Computed values

SrO in P63/mmc, no. 194; rigid-ion Morse (force field); average volume per atom: 17.2 A^3/atom; vs measured: SrO (Fm-3m): volume = 17.19 Å³/atom (298 K, diffraction)
Hf3Si2 in P4/mbm, no. 127; HSE03; average volume per atom: 18.1 A^3/atom
Ca2AuIn in P4/mmm, no. 123; DFT-LDA; average volume per atom: 23.9 A^3/atom
TaMoSi3C5 in R3m, no. 160; SG4; average volume per atom: 11.5 A^3/atom